First-principles data

formula  space group  system  functional  calculated E_gap [eV]  experimental value
Te2O3F2  P-1  +3.6% uniaxial deformation along [100]  r²SCANh  4.60  -
MgCdPbHgSe4  I-4  -  PBE0  2.27  -
MgAgAlSe3  Cc  -  HSE06  2.36  -
Mo3Ir2  P4/mmm  -  GGA-PBEsol  0.00  -
lanthanum ferrite (LaFeO3)  R-3c  up-up-down-down antiferromagnetic order  GGA-PBEsol  0.00  -
MnHgTe2  R-3m  tetrahedral magnetic structure  HSE06  0.00  -
Sb2B2P3As  P3m1  fixed Al2B2P3As cell  LDA  0.00  -
BaSrZr2O6  Amm2  (100) plane strained biaxially by -1%  mBJ  4.28  -
CaAsO3  R-3  -  HLE17  1.58  -
21H-silicon carbide  P3m1  -  GFN1-xTB (tight binding)  2.05  SiC (6H, P63mc): band gap 3.0 eV (298 K)
Pt3ZrTeSe7  P3m1  -  GFN1-xTB (tight binding)  0.00  -
GeS2  P42/nmc  -  HSE06+D3  2.39  GeS2 (amorphous): optical gap 3.07 eV
C4H5BrN2O  P-1  at 2 GPa  HSE06+D3(BJ)  4.78  -
C11b NbSi2  I4/mmm  +6.75% shear strain between [100] and [001]  r²SCAN  0.00  unstrained NbSi2 (P6222): band gap 0 eV (a metal, no gap)
VWS3Se  P3m1  at 4 GPa  HSE06+D3(BJ)  0.00  -
W2InC  P6_3/mmc  -  GGA-PBEsol  0.00  -